First-principles data

r2SCAN+SOC run on AsCl5Fr2 [I4mm], (001) in-plane biaxial strain of +1.5% finished: mean atomic volume = 37.4 Å³ per atom
MS-B86bl run on CrNi5 [P4/mmm] finished: net spin moment = 0.46 Bohr magnetons per atom
MS0 run on HgPb2Te6Zn3 [P3m1] finished: conduction-band effective mass = 0.55 m0
Stillinger-Weber (force field) run on Hg6S2SeTe3 [P1] finished: bulk modulus = 50 GPa
r2SCAN run on As5Ga6InSb2 [Imm2], pressurized to 3 GPa finished: lowest zone-centre optic mode frequency (negative when imaginary) = 31.20 cm^-1
HISS run on CsCl3 [R-3m] finished: calculated lowest direct band-gap energy E_dir = 4.896 eV, VRH shear modulus G = 4.94 GPa, Young's modulus (Voigt–Reuss–Hill average) = 12.76 GPa, elastic constant C11 = 17.76 GPa, elastic constant C12 = 7.52 GPa, elastic constant C13 = 2.07 GPa
r2SCAN run on Au3CuSb8 [C2/m] finished: mean atomic volume = 25.6 Å³ per atom
rVV10 run on xenon(II) fluoride [I4/mmm], pressurized to 6 GPa finished: lowest zone-centre optic mode frequency (negative when imaginary) = 186.9 cm^-1
SevenNet-0 (machine-learned potential) run on YScSe2O6F2 [Pm] (remark: doubtful: the cell is unstable against strain in DFT) finished: bulk modulus = 63 GPa
HSE06 run on InSe2Ta [P-6m2] finished: ΔE_f = -0.75 eV atom⁻¹
HSE06 run on Cd3S2Se2Sn [Cmmm] finished: DOS near E_F (about ±0.2 eV) = 0.088 states/eV per atom
r2SCAN run on AsBaGaRh2 [I4mm] finished: mean atomic volume = 21.4 Å³ per atom
PBEsol run on BeCd3Te4 [Amm2] finished: calculated bandgap = 0.99 eV
PBEsol run on RuB [P-6m2], +2% biaxial strain in the (10-10) plane finished: DOS near E_F (about ±0.2 eV) = 0.276 states/eV per atom, average Fermi velocity = 6.566 10⁵ m/s, E_strain = 16.98 meV per atom, mean in-plane stress σ_∥ (positive = tensile) = 13.22 GPa
PET-OMAD-S (machine-learned potential) run on Nb3Sb [Pm-3n], pressurized to 2 GPa finished: mean atomic volume = 17.8 Å³ per atom [lab value: Nb3Sb (Pm-3n) at ambient pressure: volume 18.19 Å³/atom (diffraction)]
HSE06 run on MgNi2Zr [P4/mmm] (remark: without LO-TO splitting) finished: highest-frequency Γ mode without LO–TO splitting = 283 cm^-1
mBEEF run on FeIrSi2 [P4/mmm] finished: ΔE_f = -0.32 eV atom⁻¹
LDA run on Pb2S3Sr [P-3m1] finished: hole effective mass m_h* harmonically averaged over directions = 0.243 m0
PET-OMat-S (machine-learned potential) run on AlGaN2Y6 [Fm-3m] finished: VRH shear modulus G = 67.32 GPa, Young's modulus (Voigt–Reuss–Hill average) = 160.1 GPa, highest Γ-point phonon frequency of the simulation cell = 426.7 cm^-1, mixing energy relative to Y3GaN and Y3AlN in the Pm-3m structure = 0.343 meV per atom, isotropic Poisson ratio (VRH) = 0.189, isotropic aggregate V_P = 5.890 km s⁻¹
WC run on molybdenum dinitride [P-6m2] finished: calculated bandgap = 0.97 eV
vdW-DF-cx run on WSe3 [Pm-3m], +1.6% biaxial strain in the (001) plane finished: mean atomic volume = 30.3 Å³ per atom
HSE06 run on BrClH2Na4 [P2/m], pressurized to 6 GPa finished: calculated bandgap = 5.21 eV
PBE0 run on Ca3As2 [P-3m1] finished: calculated lowest direct band-gap energy E_dir = 2.498 eV
HSE06 run on AuSbSe2 [R-3m] finished: calculated bandgap = 0.59 eV